compound; symmetry; case; measured; functional; volume [Å³/atom]
Al4TeSeS2; P3m1, no. 156; ε_[11-20] = +1%, uniaxial; -; PBE+D3(BJ); 24.4
CuO; P63/mmc; +2% biaxial strain in the (0001) plane; unstrained CuO (C2/c): volume = 9.85 Å³/atom (diffraction); PBE+D3(BJ); 12.7
Sr2HfTiO6; Amm2, no. 38; -; -; DFT (r2SCAN); 13.1
In5AlN6; P-4m2; +0.75% biaxial strain in the (001) plane; -; PET-OMAD-S (machine-learned potential); 14.6